{"compound": "rhombohedral Mo1 O6 Ta1 V2", "space_group": "No. 146", "method": "LDA", "cell volume per atom [Å^3/atom]": 10.0}
{"compound": "tetragonal Mg1 O2 Zn1", "space_group": "No. 123", "method": "LAK", "cell volume per atom [Å^3/atom]": 9.7}
{"compound": "CoNiSi4", "space_group": "P4/mmm", "system": "-1.2% biaxial strain in the (001) plane", "method": "MACE-MPA-0 (machine-learned potential)", "cell volume per atom [Å^3/atom]": 13.0}
{"compound": "orthorhombic Ge1 Si3", "space_group": "No. 31", "method": "LDA", "cell volume per atom [Å^3/atom]": 20.3}
{"compound": "Y3Sc2InN6", "space_group": "P3m1", "method": "PBE", "cell volume per atom [Å^3/atom]": 13.4}
{"compound": "NaCl-type LiH", "method": "optB88-vdW", "cell volume per atom [Å^3/atom]": 8.1, "experiment": "volume 8.45 Å³/atom (diffraction)"}
{"compound": "ZrTiSiGe", "space_group": "Pmmm", "method": "PBEsol", "cell volume per atom [Å^3/atom]": 16.5}
{"compound": "tetragonal Ge3 Ru2", "space_group": "No. 139", "method": "PBE", "cell volume per atom [Å^3/atom]": 14.9, "experiment": "Ge3 Ru2 (Pbcn): volume 15.11 Å³/atom (diffraction)"}
{"compound": "NiSn", "space_group": "Pnma", "method": "PBEsol", "cell volume per atom [Å^3/atom]": 16.2, "experiment": "NiSn (P63/mmc): volume 18.18 Å³/atom (diffraction)"}
{"compound": "B33 TiNi", "space_group": "No. 63", "method": "r2SCAN", "cell volume per atom [Å^3/atom]": 13.5, "experiment": "TiNi (P21/m): volume 13.64 Å³/atom (diffraction)"}
{"compound": "orthorhombic Au1 In2 Sn2", "space_group": "No. 41", "system": "(001)-plane biaxial strain: +3%", "method": "PBEsol", "cell volume per atom [Å^3/atom]": 24.4}
{"compound": "trigonal Al3 As1 P2", "space_group": "No. 156", "system": "(0001)-plane biaxial strain: -2.4%", "method": "GFN1-xTB (tight binding)", "cell volume per atom [Å^3/atom]": 20.7}
{"compound": "orthorhombic Hf3 N2 O3", "space_group": "No. 63", "system": "-0.75% strain applied along the [100] axis", "method": "PBEsol", "cell volume per atom [Å^3/atom]": 13.8}
{"compound": "smithsonite (ZnCO₃)", "system": "at p = 15 GPa", "method": "MACE-MPA-0 (machine-learned potential)", "cell volume per atom [Å^3/atom]": 8.9, "experiment": "ZnCO3 (R-3c) at ambient pressure: volume 9.39 Å³/atom (diffraction)"}
{"compound": "rhombohedral Si9 Sn1", "space_group": "No. 160", "method": "PBEsol", "cell volume per atom [Å^3/atom]": 21.3}
{"compound": "trigonal Al2 Si2 Sr1", "space_group": "No. 164", "method": "PET-MAD-S 1.6 (machine-learned potential)", "cell volume per atom [Å^3/atom]": 22.7}